Calculated properties

crystal	symmetry	system	functional	remark	result	measured
InSbSe3	R3m, #160	under 8 GPa pressure	LAK	-	calculated electronic band gap 0.00 eV	InSbSe3 (α, orthorhombic) at ambient pressure: band gap = 1.1 eV
2H-tungsten(IV) selenide	-	+2.4% biaxial strain parallel to (0001)	PBE+D3(BJ)	-	cell parameter a 3.359 angstrom; length of lattice vector c 12.68 angstrom; ρ 9.162 g/cm³; nearest-neighbor distance averaged over all atoms 2.551 angstrom; shortest Se–neighbor distance in the first coordination shell 2.551 angstrom; longest center-to-vertex distance in the Se coordination polyhedron 2.551 angstrom	unstrained WSe2 (2H, P63/mmc): a = 3.286 Å; unstrained WSe2 (P63/mmc): density = 9.2 g/cm³
beta-quartz silicon(IV) oxide	-	-	rigid-ion Morse (force field)	without LO-TO splitting	maximum zone-center phonon frequency (no LO-TO splitting) 1077 cm⁻¹	SiO2 (P42/mnm): highest zone-centre phonon = 966.2 cm⁻¹ (Raman)
EuZnSiSe4	Ama2	-0.5% biaxial strain in the (010) plane	PET-OMat-S (machine-learned potential)	-	mean atomic volume 26.3 Å3/atom	-